DFT results

1T-FeCl2, 2D slab, 2 layers by rev-vdW-DF2 => E_vac − E_F 5.69 eV
AlIn3N4 in P3m1, neutral vacancy on the N sublattice (V_N) (site 4 of 4), 32-atom cell by DFT-PBEsol => calculated widest gap in the density of states around E_F 1.014 eV, calculated ε(lowest unoccupied) − ε(highest occupied) 0.000 eV
monoclinic In2Ge2O7, N replacing O (N_O) (site 2 of 3), 14.3% N by DFT (LDA) => total magnetic moment per cell 1 Bohr magnetons, maximum site-projected spin moment 0.541 Bohr magnetons
NbAg3Te2S2 in Cmm2 by DFT-r2SCAN => volume 30.0 A^3/atom
TiHfO4 in I41md, (110)-oriented surface, 7.1 Å film by PW91 => valence band maximum below the vacuum level 7.69 eV
NiLaC2 in Amm2, (010)-oriented surface, 6.9 Å film by DFT-r2SCAN (remark: doubtful: it includes the strain energy of another functional's geometry) => surface energy γ 1.70 J m-2
YAuPb in F-43m, (110) surface, 4.8 Å film by DFT-PBEsol => conduction band minimum below the vacuum level 3.49 eV
In6TeS5, 2D slab by DFT-PBE (remark: doubtful) => conduction band minimum below the vacuum level 4.33 eV
alpha-Sb2Te3 by HSEsol => calculated band gap 0.31 eV [experimental value: band gap 0.2 eV (layered quintuple-layer structure, scanning tunneling spectroscopy)]
EuGe2-type SrGe2, (11-20)-oriented surface, 8.2 Å film by DFT-PBEsol => E_vac − E_F 3.59 eV
Ga4Sb2AsP in P-42m by DFT-PBEsol => aggregate compressional wave velocity V_P 4.593 km s⁻¹, polycrystalline shear wave velocity 2.654 km s⁻¹, Debye temperature Θ_D from the average sound velocity 300.8 K
GaScY6N8 in C2/m, O replacing N (O_N) (site 3 of 4), 12.5% O by DFT-r2SCAN => lattice constant a 22.21 Å, unit-cell parameter b 3.428 Å, lattice constant c 5.817 Å, mean dopant-site bond length (CN = 6) 2.535 Å, relative change in volume per atom 1.541 %